How well do first-principles methods describe LiTb5Sn3 (P63/mcm)?

Volume: calculated: r²SCAN 26.83 Å³/atom | experiment: 25.69 Å³/atom (293 K, diffraction)